First-principles data

Task: estimate the SCAN result for GaAlN2 (space group P3m1).
Answer: calculated smallest direct gap 3.468 eV

Task: estimate the hybrid DFT (HSE06) result for InBr$_{2}$I (space group P6$_{3}$/mmc) (lattice fixed to that of GaBr$_{2}$I).
Answer: calculated smallest direct gap 1.452 eV

Task: estimate the DD-PBE0 result for YCuOSe (space group P4/nmm) (at 10 GPa).
Answer: calculated smallest direct gap 2.749 eV
In the lab, YCuOSe (P4/nmm) at ambient pressure shows an optical gap of 2.58 eV (polycrystal, bulk).

Task: estimate the DFT (r2SCAN) result for CdZn3Se2Te2 (space group R3m) (+2.25% uniaxial strain along [11-20], other dimensions held).
Answer: calculated smallest direct gap 0.410 eV

Task: estimate the hybrid DFT (HSE06) result for BaPbTi$_{2}$O$_{6}$ (space group Pmm2).
Answer: calculated smallest direct gap 3.606 eV

Task: estimate the hybrid DFT (HSE06) result for KLaIn2Br6 (space group R3).
Answer: calculated smallest direct gap 4.262 eV, hole mass (harmonic mean over directions) 1.443 m_e, shear modulus (Hill average) 3.12 GPa, Young's modulus (Hill average) 8.54 GPa, elastic constant C11 17.30 GPa and elastic constant C12 12.44 GPa

Q: What does GW (G₀W₀@r²SCAN) give for MgGaAlSeSTe$_{2}$ (space group P1) (ε$_{biax}$ = +1% in the (010) plane)?
A: The calculated smallest direct gap is 3.291 eV.

Task: estimate the vdW-DF result for Ca$_{4}$AsBiO (space group I4mm).
Answer: calculated smallest direct gap 1.422 eV

Q: What does hybrid DFT (HSE06) give for wurtzite InP (space group P63mc) (-4.5% biaxial strain in the (10-10) plane, other dimensions held)?
A: The calculated smallest direct gap is 1.769 eV.
As measured, InP (P63mc) has a band gap of 1.42 eV (nanostructure, 300 K, photoluminescence).

Q: What does hybrid DFT (HSE06) give for KPdO$_{6}$Br (space group P312)?
A: The calculated smallest direct gap is 3.258 eV.

Task: estimate the hybrid DFT (HSE06) result for α-elemental tin (ε = -3% along [110], all other strain components zero) (remark: doubtful).
Answer: calculated smallest direct gap 0.325 eV
When unstrained Sn (α, Fd-3m) is measured, the band gap is 0.0 eV (300 K).

Task: estimate the GW (G₀W₀@r²SCAN) result for MgZnO2 (space group P-4m2) (at 3 GPa).
Answer: calculated smallest direct gap 4.227 eV
Measurements on MgZnO2 (alloy, P63mc) find a band gap of 4.5 eV (film).

Task: estimate the revPBE0 result for TlZnRhI6 (space group P312).
Answer: calculated smallest direct gap 2.975 eV, shear modulus (Hill average) 6.10 GPa, Young's modulus (Hill average) 15.88 GPa, elastic constant C11 32.88 GPa, elastic constant C12 14.34 GPa and elastic constant C13 6.88 GPa

Task: estimate the hybrid DFT (HSE06) result for InAl2N3 (space group I-4m2) (+1.5% uniaxial strain along [110]).
Answer: calculated smallest direct gap 2.893 eV

Q: What does DFT (LDA) give for PbTi2O5 (space group Pmmn) (at 3 GPa)?
A: The calculated smallest direct gap is 2.097 eV.

Task: estimate the hybrid DFT (HSE06) result for Mg5SSeTe3 (space group R3m) (+1.6% uniaxial strain along [0001], other dimensions held).
Answer: calculated smallest direct gap 2.424 eV

Task: estimate the hybrid DFT (HSE06) result for PbZnSSe (space group P3m1).
Answer: calculated smallest direct gap 2.025 eV

Task: estimate the LAK result for BeCd$_{4}$Se$_{3}$Te$_{2}$ (space group Imm2) (external pressure of 3 GPa).
Answer: calculated smallest direct gap 1.363 eV

Task: estimate the DFT-PBEsol result for SrHfAs2O8 (space group P-3m1).
Answer: calculated smallest direct gap 3.849 eV

Task: estimate the r²SCAN+rVV10 result for In$_{2}$Sc$_{3}$N$_{5}$ (space group C2/m).
Answer: calculated smallest direct gap 1.745 eV

Q: What does MS0 give for K$_{2}$CdBr$_{2}$Cl$_{2}$ (space group C2/m) (ε$_{biax}$ = -2.25% in the (001) plane)?
A: The calculated smallest direct gap is 4.242 eV.

Task: estimate the hybrid DFT (HSE06) result for Ag4TeS7 (space group P1).
Answer: calculated smallest direct gap 2.374 eV

Q: What does r²SCAN+D3(BJ) give for Cs$_{2}$CaH$_{2}$F$_{2}$ (space group I4/mmm)?
A: The calculated smallest direct gap is 3.950 eV.

Q: What does DFT-PBEsol give for La$_{2}$AlGaO$_{6}$ (space group R$\bar{3}$)?
A: The calculated smallest direct gap is 4.330 eV.

Task: estimate the AM05 result for SrMg$_{2}$N$_{2}$ (space group P$\bar{3}$m1) (under uniaxial strain of +0.75% in the [1$\bar{1}$00] direction).
Answer: calculated smallest direct gap 1.796 eV

Task: estimate the r²SCAN+SOC result for Cs3Au2I (space group Immm) (-3% uniaxial strain along [001]).
Answer: calculated smallest direct gap 3.010 eV

Task: estimate the RS-DDH result for BeZn4Se3Te2 (space group Imm2).
Answer: calculated smallest direct gap 2.259 eV

Q: What does HSEsol give for AgGaSe$_{2}$O$_{8}$ (space group C2/m) (ε$_{biax}$ = -2% in the (001) plane)?
A: The calculated smallest direct gap is 3.488 eV.

Q: What does hybrid DFT (HSE06) give for In$_{2}$Al$_{2}$P$_{3}$As (space group R3m) (ε$_{biax}$ = +3% in the (0001) plane)?
A: The calculated smallest direct gap is 1.535 eV, the energy relative to the unstrained cell is 20.20 meV/atom and the mean in-plane stress, positive in tension is 4.374 GPa.

Q: What does hybrid DFT (HSE06) give for In2SnF4 (space group I4/mmm) (on the lattice of In2PbF4)?
A: The calculated smallest direct gap is 2.888 eV.

Q: What does hybrid DFT (HSE06) give for Al$_{5}$AsSb$_{4}$ (space group Cm)?
A: The calculated smallest direct gap is 1.957 eV and the hole mass (harmonic mean over directions) is 0.230 m_e.

Q: What does TASK give for In6PAs5 (space group P3m1)?
A: The calculated smallest direct gap is 0.759 eV.